Task: estimate the r²SCAN result for MgCd2O3 [#71].
Answer: bulk modulus 150 GPa

Task: estimate the r²SCAN result for the (01-12) surface of CrZr6Br12 [R-3] (no spin).
Answer: surface energy 0.09 J/m2

Q: What does r²SCAN give for LaNi2Pt3 [#191]?
A: The shear modulus is 79 GPa and the Young's modulus is 206 GPa.

Task: estimate the r²SCAN result for TaCr2 [#227].
Answer: energy of formation 0.06 eV/atom
As measured, TaCr2 (Fd-3m) has a formation enthalpy of -27 kJ/mol (at 298 K, from earlier thermochemical measurements).

Task: estimate the r²SCAN result for Hf8Ga3Ge11BiTe [#38].
Answer: bulk modulus 111 GPa

Q: What does HSE06 give for GdGaO3 [Pnma]?
A: The computed band gap is 5.71 eV.

Q: What does r²SCAN give for the (100) CaTb2S4 surface [#122]?
A: The surface energy is 0.81 J/m2.

Q: What does HSE06 give for AcPS [#62]?
A: The computed band gap is 0.87 eV.

Q: What does r²SCAN give for the (10-10) Ba2PdPt surface [#164]?
A: The work function is 1.84 eV.

Q: What does r2SCAN+rVV10 give for KThIr3Si3 [#129]?
A: The density is 9.09 g/cm³, the energy above competing phases is 14 meV/atom, the cohesive energy is 6.45 eV/atom and the states at Fermi level is 0.30 per eV per atom.

Q: What does r²SCAN give for Ta4W4CuHg [#12]?
A: The net moment is 0.00 μB/atom.

Task: estimate the r²SCAN result for BeZnSn2As4 [#82].
Answer: energy of formation -0.25 eV/atom

Task: estimate the r2SCAN+rVV10 result for the (110) K2Cd3Te4 surface [#6].
Answer: surface energy 0.37 J/m2

Q: What does r²SCAN give for NbAu2 [#139]?
A: The volume is 17.5 Å³/atom.
When NbAu2 (P6/mmm) is measured, the volume is 16.69 Å³/atom (diffraction).

Task: estimate the r²SCAN result for Zr2O [#164] (without spin polarization).
Answer: density 6.83 g/cm³, cohesive energy 6.65 eV/atom and states at Fermi level 0.279 per eV per atom

Q: What does r²SCAN give for Nb5Bi4 [I4/m]?
A: The volume is 22.9 Å³/atom.

Task: estimate the r²SCAN result for MnScHf2N4 [#123].
Answer: computed band gap 0.00 eV

Task: estimate the HSE06 result for PbMn15S16 [#166].
Answer: volume 18.2 Å³/atom

Task: estimate the r²SCAN result for LiSiB6 [#64].
Answer: bulk modulus 168 GPa

Q: What does r²SCAN give for MgWO4·H2O [#2]?
A: The shear modulus is 31 GPa and the Young's modulus is 80 GPa.

Q: What does r2SCAN+rVV10 give for the (20-1) GaS surface [#12]?
A: The surface energy is 0.13 J/m2.

Q: What does HSE06 give for TlAsS2 [#148]?
A: The energy of formation is -0.27 eV/atom.

Q: What does r²SCAN give for PrPt4Tl [#139]?
A: The shear modulus is 32 GPa and the Young's modulus is 80 GPa.

Task: estimate the r²SCAN result for Ac3Cu4Si4 [#115].
Answer: volume 20.9 Å³/atom